Q: What does SOGGA give for LaCeIr2Ga6 (Amm2)?
A: The electronic density of states near the Fermi level (within about 0.2 eV) is 0.916 states/eV per atom.

Task: estimate the LAK result for B2In2PAs3 (Cm) (remark: doubtful: it includes the strain energy of another functional's geometry).
Answer: formation energy per atom 0.1 eV per atom

Q: What does DFT-PBEsol give for Ga4ZrLu3La2 (C222, no. 21)?
A: The formation energy per atom is -0.4 eV per atom.

Task: estimate the DFT-r2SCAN result for CaRu2GeAs (I4mm).
Answer: mean atomic volume 18 Å³/atom

Task: estimate the mBJ result for CdBeGe2As4 (I-4, no. 82).
Answer: electron band mass 0.25 m₀

Task: estimate the PET-OMAD-S (machine-learned potential) result for ScIn2YN4 (Pm, no. 6).
Answer: G_VRH 39.26 GPa, Young's modulus E in the Hill approximation 106.7 GPa, Poisson's ratio from the Hill-averaged bulk and shear moduli 0.358, longitudinal wave speed cL in a polycrystal 5.652 km s⁻¹, vt (polycrystal) 2.655 km s⁻¹ and Debye temperature from elastic constants 355.8 K

Task: estimate the DFT-HSE06 result for MoSi2 (P4/mmm, no. 123) (same cell size and shape as FeSi2) (remark: without LO-TO splitting).
Answer: maximum zone-center phonon frequency (no LO-TO splitting) 722 1/cm
In the lab, unstrained MoSi2 (I4/mmm) shows a highest zone-centre phonon of 440 cm⁻¹ (Raman scattering).

Task: estimate the DFT-r2SCAN result for Ga3AlBAs5 (Imm2).
Answer: electron band mass 0.14 m₀

Q: What does DFT-r2SCAN give for Ta2Nb2CN (P3m1) (-1% biaxial strain in the (0001) plane)?
A: The out-of-plane strain normal to (0001) is 0.772 %.

Q: What does PET-OMAD-S (machine-learned potential) give for Ca6S5Te (C2/m, no. 12)?
A: The bulk modulus B0 is 54 GPa.

Q: What does DFT-r2SCAN give for AlB2-type HfB2 (P6/mmm, no. 191) (+3% [11-20] uniaxial strain)?
A: The electronic density of states near the Fermi level (within about 0.2 eV) is 0.096 states/eV per atom, the total energy per atom referenced to zero strain is 15.38 meV atom⁻¹ and the stress along the uniaxial loading direction (positive for tension) is 16.16 GPa.

Q: What does DFT-r2SCAN give for InCu2Mg3 (P4/mmm, no. 123)?
A: The electron-phonon resistivity at 300 K is 6 μΩ-cm.

Task: estimate the PBEsol+SOC result for IrRu3Sc2 (R-3m, no. 166).
Answer: electronic density of states near the Fermi level (within about 0.4 eV) 0.996 states/eV per atom

Q: What does DFT-PBEsol give for BaSrAg2S2Se (Cm) (remark: doubtful)?
A: The static dielectric constant κ is 13.

Q: What does DFT-PBEsol give for Sr2Au3Pb (R-3m)?
A: The lowest ω_opt(Γ) (< 0 if imaginary) is 36.08 1/cm.

Task: estimate the DFT-HSE06 result for Sr2HfS4 (Pbam).
Answer: theoretical lowest direct bandgap 2.424 eV

Q: What does PET-MAD-S 1.6 (machine-learned potential) give for Al4N2PAs (Pmm2, no. 25)?
A: The mean atomic volume is 15 Å³/atom.

Task: estimate the PET-OMat-S (machine-learned potential) result for GaAl2As2Bi (Cm).
Answer: G_VRH 32.47 GPa, Young's modulus E in the Hill approximation 81.08 GPa, Poisson's ratio from the Hill-averaged bulk and shear moduli 0.248, longitudinal wave speed cL in a polycrystal 4.395 km s⁻¹, vt (polycrystal) 2.542 km s⁻¹ and Debye temperature from elastic constants 281.5 K

Task: estimate the MVS result for AgCNTe (Cm, no. 8).
Answer: theoretical VBM–CBM gap 2.5 eV

Q: What does DFT-HSE06 give for Cs2SrZn2Se3S (Cm)?
A: The theoretical lowest direct bandgap is 2.773 eV.

Task: estimate the DFT-HSE06 result for ordered CaS0.5Se0.5 (P-4m2, no. 115).
Answer: theoretical lowest direct bandgap 4.087 eV

Q: What does DFT-HSE06 give for Co2HfSi2 (I4/mmm) (+1.2% shear strain between [100] and [001])?
A: The electronic density of states near the Fermi level (within about 0.2 eV) is 0.285 states/eV per atom, the total energy per atom referenced to zero strain is 0.793 meV atom⁻¹ and the shear stress is 1.642 GPa.

Task: estimate the DFT-r2SCAN result for InCd2Ca (Fm-3m, no. 225) (same cell size and shape as CaAg2In).
Answer: electronic density of states near the Fermi level (within about 0.2 eV) 0.296 states/eV per atom

Q: What does DFT (LDA) give for LaCaNaF6 (P3, no. 143) ((0001) biaxial strain, ε = -1%)?
A: The total energy per atom referenced to zero strain is 1.422 meV atom⁻¹ and the avg. in-plane stress (+ = tension) is -1.401 GPa.